At the PET-MAD-S 1.6 (machine-learned potential) level, ordered Hf0.5Ti0.5V3 [P4mm] (1 + 1 superlattice) shows an enthalpy of formation of 0.1 eV atom⁻¹. According to PBEsol, Sr2AgHgBi2 [P3m1] (2 + 2 superlattice) has an enthalpy of formation of -0.6 eV atom⁻¹. According to PET-MAD-S 1.6 (machine-learned potential), Ti2NbMo3 [C2/m] has an enthalpy of formation of -0.1 eV atom⁻¹. According to RPA@r²SCAN, BaHgO2 [R-3m] has an enthalpy of formation of -1.8 eV atom⁻¹. According to PBEsol, TaNbGaC [Pc] (2 + 2 superlattice) has an enthalpy of formation of -0.6 eV atom⁻¹. At the RPA@r²SCAN level, CrW3 [Immm] shows an enthalpy of formation of 0.1 eV atom⁻¹. At the LDA level, SrCeN2 [R-3m] (remark: doubtful: it includes the strain energy of another functional's geometry) shows an enthalpy of formation of -1.5 eV atom⁻¹. According to r²SCAN+SOC, VMoGe4 [Cmme] (2 + 2 superlattice) has an enthalpy of formation of -0.1 eV atom⁻¹. Measurements on FeCo2Si (Fm-3m) find a formation enthalpy of -154 kJ/mol (powder, 298 K, high-temperature direct synthesis calorimetry). According to HSE06, full-Heusler FeCo2Si (remark: doubtful: it includes the strain energy of another functional's geometry) has an enthalpy of formation of -0.5 eV atom⁻¹. At the PBEsol level, Zr4IrCu [P4/mmm] shows an enthalpy of formation of -0.4 eV atom⁻¹. According to HSE06, Rb2SrCaAs2 [P-4m2] has an enthalpy of formation of -0.9 eV atom⁻¹. At the PET-MAD-S 1.6+D3(BJ) (machine-learned potential) level, ordered Zn0.5Cd0.5As2 [F222] (1 + 1 superlattice) shows an enthalpy of formation of -0.1 eV atom⁻¹.